First-principles data

With HSE06@PBE, we obtain for Cs₂S₃ (Cmc2₁) a computed smallest direct gap of 2.452 eV.
Calculations on KSc₂CuO₄ (C2/m) (at 2 GPa) with PET-MAD-S 1.6 (machine-learned potential) yield a volume of 13.3 Å³ per atom.
Calculations on Ba2FeNbO6 (Fm-3m) with PBE+U yield a net magnetic moment of 0.00 μB per atom.
Calculations on WMo₅N₆ (P3̄m1) with PET-OMAD-S (machine-learned potential) yield a formation energy of -0.59 eV per atom.
With revPBE, we obtain for KLaHf₂O₆ (P4/mmm) a computed band gap of 3.34 eV.
Calculations on cubic BaTiO₃ (ε_[110] = -2.4%, uniaxial) with DFT-PBE yield a lowest optical phonon at the zone centre (negative if imaginary) of -265.1 cm⁻¹.
With rev-vdW-DF2, we obtain for TaSn₃S₇Se (P3m1) a volume of 22.6 Å³ per atom.
Calculations on NaO (Pm-3m) with AM05 yield a volume of 11.5 Å³ per atom. Experiment gives NaO (P-62m) a volume of 12.40 Å³/atom (diffraction).
Calculations on BaSrNiWO₆ (F4̄3m) (ε_[001] = -1.6%, uniaxial) with DFT-r2SCAN yield a net magnetic moment of 0.20 μB per atom.
With DFT-PBEsol, we obtain for ordered LiBeAs₀.₅Sb₀.₅ (P6̄m2) a hole mass (harmonic mean over directions) of 0.310 m_e, a shear modulus (Hill average) of 31.55 GPa, a Young's modulus (Hill average) of 76.64 GPa, an elastic constant C11 of 163.7 GPa and an elastic constant C12 of 50.44 GPa.
With DFT-r2SCAN, we obtain for TiSiN (I4₁md) (biaxially strained by +0.8% in the (001) plane) a net magnetic moment of 0.30 μB per atom.
With MACE-MPA-0 (machine-learned potential), we obtain for an ultrathin sheet of WHfTe₄ (under an in-plane biaxial strain of +0.5%) a lowest optical phonon at the zone centre (negative if imaginary) of 48.74 cm⁻¹.
With SevenNet-l3i5 (machine-learned potential), we obtain for ordered Hf₀.₂₅Zr₀.₂₅Ti₀.₅N (Pmmm) a formation energy of -1.71 eV per atom.
With PET-MAD-S 1.6 (machine-learned potential), we obtain for Ag₂FBr (R3̄m) a formation energy of -0.85 eV per atom.
Calculations on AgNaNiF₄ (I4mm) with SevenNet-0 (machine-learned potential) (remark: without LO-TO splitting) yield a highest zone-center phonon frequency of 441 cm⁻¹.
With DFT-PBEsol, we obtain for Al₂BN₃ (P6₃mc) (at 4 GPa) a hole mass (harmonic mean over directions) of 0.814 m_e.